Simulation summary

ordered Sn$_{0.3}$Si$_{0.7}$ (I-4m2) / r2SCAN / frequency of the lowest Γ-point optical mode (negative values denote imaginary frequencies): 38.50 1/cm
Cu$_{2}$CdZrS$_{2}$Se$_{2}$ (Fmm2) / MS-PBEl / calculated energy band gap: 1.0 eV
Mo$_{2}$TiSe$_{6}$ (C2/m) / r2SCAN+rVV10 (remark: without LO-TO splitting) / maximum zone-center phonon frequency (no LO-TO splitting): 333 1/cm
tin(II) telluride (P6$_{3}$/mmc) / HSE03 / V/N: 33 Å^3/atom [experimental value: SnTe (Fm-3m): volume = 31.11 Å³/atom (diffraction)]
BaPbSe$_{2}$ (R-3m) / HLE17 / harmonic average of the effective mass of holes over crystal directions: 0.523 m0
rubidium iodate (R3m) / r2SCAN / calculated minimum direct band gap: 3.236 eV [experimental value: band gap = 4.0 eV (powder)]
HfZrIr$_{2}$As$_{2}$ (P-4m2) / r2SCAN0 / calculated energy band gap: 1.6 eV
In$_{4}$Al$_{2}$As$_{3}$Sb$_{3}$ (P3m1) / PBEsol (remark: without LO-TO splitting) / maximum zone-center phonon frequency (no LO-TO splitting): 350 1/cm
HfSnO (P3m1) / HSE06 / formation enthalpy: -1.5 eV atom⁻¹
Cd$_{3}$HgZn$_{2}$Te$_{6}$ (P3m1) / r2SCAN / electron effective mass: 0.08 m0
Zn4S3Se (Pmm2) / SOGGA / V/N: 20 Å^3/atom
Ta$_{2}$W$_{3}$Ru$_{4}$ (P-3m1) / LAK / calculated energy band gap: 0.0 eV
HfTi$_{3}$Sn$_{2}$C$_{6}$ (P3m1) / PBEsol / incompressibility: 156 GPa
Sb$_{2}$Te$_{2}$SeS (P-1) / LDA / V/N: 28 Å^3/atom
CuTl$_{2}$PSe$_{2}$ (I-4m2) / r2SCAN+D3(BJ)-ATM / electronic density of states near the Fermi level (within about 0.2 eV): 0.074 states/eV per atom
BeMg$_{3}$TeS$_{3}$ (R3m) / PBEsol / Debye temperature from elastic constants: 324.2 K
GaSbTeO$_{6}$ (P312) / r2SCAN / frequency of the lowest Γ-point optical mode (negative values denote imaginary frequencies): 39.93 1/cm
gamma′-tetranickel nitride, (001)-plane biaxial strain: -2.4%, cell clamped out of plane / PBEsol / total magnetic moment per atom: 0.2 μB per atom
LuTaSe$_{4}$ (P2/c) / HSE03 / frequency of the lowest Γ-point optical mode (negative values denote imaginary frequencies): 50.03 1/cm
CoCu5 (P4/mmm), +2.25% uniaxial strain along [001] / HSE06 / V/N: 12 Å^3/atom
Mg$_{2}$CdZnTe$_{4}$ (P-4m2) / PET-OMAD-S (machine-learned potential) / formation enthalpy: -0.6 eV atom⁻¹
ScCuS2 (R3m) / r2SCAN / formation enthalpy: -1.5 eV atom⁻¹
AlB$_{2}$N$_{3}$ (Imm2), under biaxial strain of +1% in the (010) plane / PET-MAD-S 1.6+D3(BJ) (machine-learned potential) / V/N: 7 Å^3/atom
YNbSn (P4/nmm) / HSE06 / electronic density of states near the Fermi level (within about 0.2 eV): 0.873 states/eV per atom
BaLaPt$_{4}$ (F-43m), in the CaLaPt$_{4}$ lattice / WC / electronic density of states near the Fermi level (within about 0.2 eV): 0.634 states/eV per atom
WRu$_{2}$Si (P4/mmm) / rev-vdW-DF2 / electronic density of states near the Fermi level (within about 0.2 eV): 0.569 states/eV per atom / mean carrier speed at the Fermi energy: 5.302 10⁵ m/s
Ag$_{4}$AuSn (C2), ε_[001] = -3.6%, uniaxial / PBEsol / frequency of the lowest Γ-point optical mode (negative values denote imaginary frequencies): 63.01 1/cm
YGa4ScN6 (P3m1) / DD-PBE0 / calculated minimum direct band gap: 3.125 eV
ordered Mg$_{0.25}$Cd$_{0.75}$S (R3m), under biaxial strain of -4.5% in the (10-10) plane / PBEsol / frequency of the lowest Γ-point optical mode (negative values denote imaginary frequencies): 27.31 1/cm
Co$_{4}$Al$_{5}$Si$_{3}$ (P-43m) / revTPSS (remark: doubtful: it includes the strain energy of another functional's geometry) / energy of mixing ΔE$_{mix}$ (reference states: CoSi$_{2}$ and CoAl$_{2}$, both in space group Fm-3m): -18.17 meV/atom
Al$_{2}$B$_{2}$N$_{2}$SbAs (Cm) / PBEsol / Debye temperature from elastic constants: 589.4 K
rutile-type zirconium dioxide (P4$_{2}$/mnm), at 6 GPa / rigid-ion Morse (force field) / V/N: 13 Å^3/atom [experimental value: ZrO2 (P21/c) at ambient pressure: volume = 11.72 Å³/atom (diffraction)]